First-principles data

1. ZrIn3 (I4/mmm), biaxially strained by +2.4% in the (001) plane, cell otherwise fixed: HSE06 density of states N(E) averaged over approximately EF ± 0.2 eV 0.339 states/eV per atom, ⟨vF⟩ 7.051 10⁵ m/s, ΔE vs. the undeformed cell 16.26 meV/atom, average of the two in-plane principal stresses (tension taken as positive) 4.620 GPa
2. D019 Fe3Ga (P63/mmc), +1.6% axial strain along [0001] at fixed cross-section: HSE06 net spin moment 2.2 μB/atom
3. NbRhCo2Ni2 (Imm2): LDA (remark: doubtful) mixing energy relative to NbRhNi4 and NbRhCo4 in the F-43m structure 19.02 meV/atom
4. Mg3Zn3S5Se (P3m1): PET-OMAD-S (machine-learned potential) bulk modulus B0 62 GPa
5. Ti4MoWC4 (Pm), +1.5% biaxial strain in the (001) plane: r²SCAN lowest zone-centre optic mode frequency (negative when imaginary) 125.5 cm⁻¹
6. SrCuH3 (Cmc21): WC (remark: doubtful: it includes the strain energy of another functional's geometry) formation energy per atom -0.4 eV per atom
7. Cs2CdH4 (I4/mmm): r²SCAN formation energy per atom -0.2 eV per atom
8. Zr2Ge (I4/mcm): HSE06 (remark: without LO-TO splitting) highest Γ-point phonon frequency 261 cm⁻¹
9. RbIn2BiI6 (R3): PET-MAD-S 1.6 (machine-learned potential) cell volume per atom 48 Å³/atom
10. La4Pd3O8 (I4/mmm), +1.6% biaxial strain in the (001) plane, other dimensions held: MACE-MPA-0 (machine-learned potential) ΔE vs. the undeformed cell 9.343 meV/atom, average of the two in-plane principal stresses (tension taken as positive) 6.048 GPa
11. L10 CoPt (P4/mmm), +2% uniaxial strain along [001], other dimensions held: LDA+SOC density of states N(E) averaged over approximately EF ± 0.2 eV 1.252 states/eV per atom, largest on-site spin moment 1.762 Bohr magnetons, magnitude of the largest atomic orbital magnetic moment 0.094 Bohr magnetons; vs expt.: CoPt (P4/mmm): ordered moment = 1.7 μB (for Co, on a powder)
12. Mg3PdGa2Al3 (P-62m): r2SCAN+SOC density of states N(E) averaged over approximately EF ± 0.2 eV 0.337 states/eV per atom
13. CaS3 (P-421m): LDA calculated Eg 1.3 eV
14. Sc2MoB6 (P6/mmm): PET-OMAD-S (machine-learned potential) formation energy per atom -0.8 eV per atom
15. Mg5S4Te (I-4m2), +1% equibiaxial strain in (001): r²SCAN ΔE vs. the undeformed cell 0.691 meV/atom, average of the two in-plane principal stresses (tension taken as positive) 0.443 GPa
16. VMoF6 (R-3), +2.25% axial strain along [11-20] at fixed cross-section: PBEsol net spin moment 0.6 μB/atom